DFT results

Compound; Space group; System; lab value; Theory; Remark; Result
Al3 B2 Ga1 P6; C2, monoclinic; silicon incorporated on the phosphorus sublattice (SiP) (next to 2 Al and 2 B), site fraction 1/18; -; DFT (PBEsol); doubtful: the moment doesn't fit the electron count, so bands are partly filled on this k-mesh; "net spin magnetisation per cell 0.852 Bohr magnetons; maximum site-projected spin moment 0.114 Bohr magnetons"
scheelite lutetium vanadate; -; (101) slab, 9.0 Å thick film; -; WC; -; valence band maximum below the vacuum level 5.98 eV
Sc4PdGa3; P4/mmm; (110) surface, 7.0 Å film; -; hybrid DFT (HSE06); -; calculated Eg 0.00 eV
Ge1 Ni2 Sr1; P6_3/mmc, hexagonal; silver incorporated on the nickel sublattice (AgNi), site fraction 1/16; -; DFT-LDA; doubtful: it includes the strain energy of another functional's geometry; substitutional energy 0.75 eV
dimagnesium silicate; Fddd, orthorhombic; (001) slab, 8.1 Å thick film; bulk Mg2SiO4 (forsterite, Pnma): band gap = 8.8 eV; hybrid DFT (HSE06); -; calculated Eg 4.92 eV
Sc4 Si1 Te3; I4/mmm, tetragonal; (100) slab, 11.4 Å thick film; -; DFT (r2SCAN); -; "average nearest-neighbor distance 2.746 Å; separation of the film's two opposite outermost atomic planes 9.164 Å; minimum distance between any two atoms 2.576 Å"
TiNb2Mo; Fm-3m; (110) surface, 4.5 Å film; -; optB88-vdW; doubtful: it includes the strain energy of another functional's geometry; surface energy 2.24 J/m^2
barium orthothiosilicate; Ama2, orthorhombic; neutral vacant barium site (VBa) (6-fold site), 28 atoms/cell; -; WC; -; "net spin magnetisation per cell 2 Bohr magnetons; maximum site-projected spin moment 0.449 Bohr magnetons"
vanadium(IV) oxide; C2/m, monoclinic; -; VO2 (monoclinic M1, P21/c): bulk modulus = 213 GPa (300 K, high-pressure powder XRD); DFT (r2SCAN); -; bulk modulus B 157 GPa
Cr3 Se8 Sn2; C2/m, monoclinic; -; -; PBEsol+DMFT; -; "largest lasting magnetic moment of any d shell in the paramagnetic regime 3.607 Bohr magnetons; maximum instantaneous local moment of a d shell 3.786 Bohr magnetons"
As3 Ca2 Mg5 N2; I4/mmm, tetragonal; neutral interstitial carbon (C_i), 24-site supercell, all Δμ = 0 relative to the elemental phases; -; DFT (PBEsol); -; ΔEf 2.67 eV
Sc3 Zr1; P4/mmm, tetragonal; (110) slab, 11.3 Å thick film; -; DFT (PBEsol); -; WF 3.11 eV
geikielite (magnesium titanium trioxide); -; indium incorporated on the magnesium sublattice (InMg), site fraction 1/8; -; AM05; doubtful: it includes the strain energy of another functional's geometry; substitutional energy 4.08 eV
Co1 Fe2 Ni1; Pmmm, orthorhombic; (110) slab, 4.0 Å thick film; -; vdW-DF2; -; magnetization M 1.95 μB per atom
Ti10Sn7; P-31m; Mo substituting for Ti (14-fold site), 1 in 20; -; DFT (r2SCAN); -; electronic DOS in a window of about ±0.4 eV centered on the Fermi energy 0.763 states/eV per atom
Au3 Ga4 La2 Mg1; P-4m2, tetragonal; neutral vacant gallium site (VGa) (site 3 of 3), 30 atoms/cell; -; r2SCAN+SOC; -; electronic DOS in a window of about ±0.4 eV centered on the Fermi energy 0.481 states/eV per atom
Cs2 O3 S1; P-3m1, trigonal; -; -; SevenNet-l3i5 (machine-learned potential); -; mean atomic volume 24.3 A^3/atom
Co1 Mg1 N1 Ni2; P2/m, monoclinic; carbon incorporated on the nitrogen sublattice (CN), site fraction 1/6; -; DFT (r2SCAN); -; "length of lattice vector a 3.739 Å; cell length b 3.809 Å; length of lattice vector c 3.808 Å; average nearest-neighbor distance at the 6-coordinate dopant site 1.897 Å; per-atom volume change ΔV/V0 0.192 %"
Ta2NbW3Mo6; Immm; -; -; HSEsol; -; electronic DOS in a window of about ±0.4 eV centered on the Fermi energy 0.391 states/eV per atom
Mn2 Pd7 Sn3; I4/mmm, tetragonal; neutral manganese-on-tin antisite (MnSn) (8-fold site), 24 atoms/cell; -; DFT (r2SCAN); -; "average displacement of first-nearest-neighbor atoms away from the defect site -0.038 Å; largest host-atom relaxation distance 0.060 Å"
Mo1 Se3 Ta1 Te1; Pmm2, orthorhombic; -; -; DFT (r2SCAN); doubtful: the cell's symmetry or starting geometry may have kept it from a lower structure; electronic DOS in a window of about ±0.4 eV centered on the Fermi energy 0.567 states/eV per atom
Ag1 In1 Mg2 Se4; Cm, monoclinic; -; -; DSH; -; "calculated largest Eg near the Fermi energy 1.741 eV; calculated E_gap (HOMO-LUMO) 1.741 eV"
Ga4NP2As; Cm; O substituting for P (site 2 of 2), 1 in 8; -; r2SCAN+rVV10; -; substitutional energy -1.07 eV
Al5 Mg1 Sc4; P4/mmm, tetragonal; -; -; hybrid DFT (HSE06); -; calculated Eg 0.00 eV